Calculated properties

formula	space group	case	functional	atomic volume [Å³ per atom]	lab value
Hg2ZnSTe2	Imm2	-	DFT-PBE	31.0	-
Sc₃Co₄Ge₄	Immm, #71	-	DFT-PBE	15.0	-
Pb₃Ge₇	Cm, #8	-	PET-MAD-S 1.6 (machine-learned potential)	28.1	-
La₂Al₃Pb	Pmm2, #25	-	DFT-r2SCAN	26.7	-
Na₂Cd₃Te₄	P4̄3m, #215	P = 1.5 GPa	PET-OMat-S (machine-learned potential)	33.8	-
Cu₂CdSnO₄	P3̄m1, #164	P = 5 GPa	DFT-PBEsol	13.7	-
HfGeTi₂O₈	P2, #3	(001) in-plane biaxial strain of +2.4%	CHGNet 0.3.0+D3(BJ) (machine-learned potential)	12.1	-
wurtzite InSb	-	-	MS2	34.5	InSb (F-43m): volume 33.85 Å³/atom (diffraction)
NaLaTi₂O₆	I4̄2m, #121	-	MACE-MPA-0 (machine-learned potential)	11.8	-
Sb₄GaVO₁₀	Cm, #8	(001) in-plane biaxial strain of -1.6%	PET-OMat-S (machine-learned potential)	15.0	-
Ba₂ZrTiO₆	P4/mmm, #123	-	PBEsol+D3(BJ)	13.3	-
Zn₈S₇Te	P3m1, #156	-1.2% uniaxial deformation along [112̄0]	DFT-PBEsol	20.1	-
rock-salt NbC	Fm-3m	-	DFT-PBEsol	11.0	volume 11.16 Å³/atom (diffraction)
InGaAsCl	R3m	-	optB88-vdW	29.9	-
Sr₂TiN₂Cl₂	I4/mmm, #139	-	DFT-PBEsol	17.8	-
WMo₂GeSi₅	Cm, #8	-3.6% uniaxial deformation along [010]	DFT-PBEsol	13.2	-